DFT results

| Formula | Space group | Case | experimental value | Theory | Remark | Result |
|---|---|---|---|---|---|---|
| Hg2SSe | P3m1 | - | - | PBE | doubtful | elastic constant C44 12.41 GPa; Poisson's ratio (Hill average) 0.363; longitudinal speed of sound in a polycrystal 2.948 km/s; transverse speed of sound in a polycrystal 1.365 km/s; elastic Debye temperature 149.2 K |
| AuScZn2 | Fm-3m, #225 | - | - | PBE | - | density of states within about 0.2 eV of the Fermi level 0.332 states/eV per atom; mean Fermi velocity 6.421 10⁵ m/s |
| fcc Ti | - | - | Ti (P63/mmc): plasma energy 2.52 eV (Drude fit by eye to infrared optical constants), Poisson's ratio 0.322 (300 K), longitudinal speed of sound 6.33 km/s (polycrystal, 293 K), transverse speed of sound 3.19 km/s (polycrystal) | LAK | - | elastic constant C44 72.27 GPa; Drude plasma energy (mean over directions) 5.111 eV; resistivity times mean free path, ρλ (mean over directions) 6.918 10⁻¹⁶ Ω m²; Poisson's ratio (Hill average) 0.320; longitudinal speed of sound in a polycrystal 6.176 km/s; transverse speed of sound in a polycrystal 3.178 km/s |
| CrN3TiW | P-3m1, #164 | - | - | LDA | doubtful: it includes the strain energy of another functional's geometry | formation energy -1.0 eV/atom |
| tetradymite-type Sb2SeTe2 | - | - | - | r2SCAN+rVV10 | doubtful: it includes the strain energy of another functional's geometry | energy relative to the C2/m structure -50.82 meV/atom |
| S3Sb2 | Pnma, #62 | - | formation enthalpy -158 kJ/mol (orthorhombic) | PBE+D3(BJ) | - | formation energy -0.4 eV/atom |
| Nb2P3Ta | I4/mmm, #139 | - | - | PET-OMAD-S (machine-learned potential) | - | elastic constant C44 14.77 GPa; Poisson's ratio (Hill average) 0.370 |
| GeSe8Sn3 | P2/m, #10 | - | - | PBE0@PBE | doubtful: the step to a band edge, which was taken from another method's bands, may not hold here | calculated band gap 1.3 eV |
| Al4In2NSb5 | P3m1, #156 | at 6 GPa | - | PBEsol | - | density of states within about 0.4 eV of the Fermi level 0.169 states/eV per atom |
| BaO6SnZr2 | P4/mmm, #123 | at 2 GPa | - | HSE06@PBE | - | calculated band gap 4.3 eV |
| Ba2O6SnZr | P4/mmm, #123 | - | BaZr0.5Sn0.5O3 (alloy, Pm-3m): band gap 4.2 eV (UV-vis diffuse reflectance at room temperature) | HSE06 | - | calculated band gap 5.1 eV |
| ZrSiC2 | P63mc | - | - | MACE-MPA-0 (machine-learned potential) | without LO-TO splitting | highest zone-center phonon frequency 648 cm-1 |
| AuLiSb | P-43m, #215 | - | - | LDA | - | density of states within about 0.4 eV of the Fermi level 0.445 states/eV per atom |
| CdS2Zn | P3m1, #156 | (11-20)-plane biaxial strain: -1% | - | Stillinger-Weber (force field) | - | volume 22 Å³/atom |
| MnFeSSe | - | sheet, +1.2% uniaxial strain in its plane, at right angles to a shortest lattice vector | - | SevenNet-0 (machine-learned potential) | - | energy relative to the unstrained cell 0.422 meV/atom; uniaxial stress, positive in tension 0.357 N/m |
| MoNb2W2 | Cm, #8 | (001)-plane biaxial strain: +1.5% | - | PBEsol | - | volume 16 Å³/atom |